First-principles data

Ru-Ag compound Ru3Ag (space group P4/mmm) by DFT (LDA) => calculated band gap 0.0 eV
CsCl-type RbI (space group Pm-3m) by SCAN => calculated band gap 4.1 eV [experiment: RbI (rocksalt, Fm-3m): band gap 6.1 eV]
α-alane (AlH3), (10-10) plane strained biaxially by +1% by DFT (LDA) => calculated band gap 2.2 eV [experiment: unstrained AlH3 (R-3c): optical gap 3.72 eV (powder, UV-vis diffuse reflectance absorption edge)]
PbS (lead sulfide) (space group F-43m) by r2SCANh => calculated band gap 1.3 eV [experiment: PbS (phase not stated): band gap 0.4 eV (298 K, depends on assumed effective masses, p-n junction measurements)]
defect chalcopyrite ZnAl2Se4 by HSE06@PBE => calculated band gap 3.2 eV [experiment: band gap 3.52 eV (13 K, optical energy gap)]
Zr-Ni compound Zr2Ni (space group I4/mcm), under 6 GPa by DFT-PBE => calculated band gap 0.0 eV [experiment: Zr2Ni (I4/mcm) at ambient pressure: band gap 0 eV (a metal, no gap)]
ordered ZnS0.5Te0.5 (space group P-4m2) by optB86b-vdW => calculated band gap 0.9 eV [experiment: ZnS0.5Te0.5 (alloy): band gap 2.36 eV]
InBN2 (space group P-4m2) by GW (G0W0@PBE) => calculated band gap 1.6 eV
rhombohedral Al4C3 (space group R-3m), +2.25% [0001] uniaxial strain by DFT (LDA) => calculated band gap 1.2 eV [experiment: unstrained Al4C3 (R-3m): band gap 2.3 eV (single crystal, optical absorption)]
GaBNP (space group P3m1), (0001) plane strained biaxially by +3.6% by HSE06@PBE => calculated band gap 1.1 eV
NaI (sodium iodide) (space group Fm-3m) by DFT (LDA) => calculated band gap 3.6 eV [experiment: band gap 5.8 eV]
hexagonal La2O2S by HSE06@PBE => calculated band gap 4.3 eV
Na2Te (sodium telluride) (space group Fm-3m), (001) plane strained biaxially by -0.8% by PBE0@PBE => calculated band gap 3.6 eV
antifluorite Li2O, (001) plane strained biaxially by +1% by hybrid DFT (HSE06) => calculated band gap 6.6 eV [experiment: unstrained Li2O (Fm-3m): band gap 8.0 eV (single crystal)]
rock-salt SrTe (space group Fm-3m), -3% [001] uniaxial strain by DFT-PBE => calculated band gap 1.6 eV [experiment: unstrained SrTe (Fm-3m): smallest direct gap 3.6 eV (optical spectroscopy)]
rock-salt MgO, +0.8% [001] uniaxial strain by PBE+D3 => calculated band gap 4.7 eV [experiment: unstrained MgO (rock salt, Fm-3m): band gap 7.83 eV]